Calculated properties

* ordered Zr0.5Ti0.5Pd [P4/mmm, No. 123], -0.5% (001) biaxial strain: HSE03 near-Fermi-level density of states (DOS, window half-width ≈ 0.2 eV) 0.657 states/eV per atom, average v_F 4.807 10⁵ m/s
* NiMoO4 [Cmcm], spins up-down-up-down: N12 maximum site-projected spin moment 1.460 Bohr magnetons, ΔE with respect to the FM-start solution -21.79 meV per Ni atom; vs expt.: NiMoO4 (C2/m): ordered moment 1.62 μB (for Ni, 1.5 K, neutron powder diffraction)
* Li3AsSSe3 [Cc, No. 9]: mBEEF calculated electronic band gap 0.00 eV
* ordered Cu2HfSe2.5S0.5 [Pm, No. 6]: TASK (remark: doubtful) effective mass of electrons 0.87 m_0
* Y4Hf3Ge3O18 [Cm, No. 8]: r2SCAN volumetric mass density 6.653 g/cc, average nearest-neighbor distance ⟨d_NN⟩ 1.951 Å, cell parameter a 16.59 Å, cell parameter along the b axis 5.415 Å, c-axis lattice parameter 9.438 Å, angle between the a and c axes of the conventional cell 124.7 degrees
* K2PbCd2Te4 [C2/m, No. 12]: MACE-MPA-0+D3(BJ) (machine-learned potential) (remark: without LO-TO splitting) highest Γ-point phonon frequency 149 1/cm
* Nb5Ag [Cmmm, No. 65], uniaxially strained by +0.8% along [001]: PBEsol volume 17.3 Å³ per atom
* PtSbSe [Pmn2_1, No. 31]: PBEsol lowest zone-centre optic mode frequency (negative when imaginary) 66.71 1/cm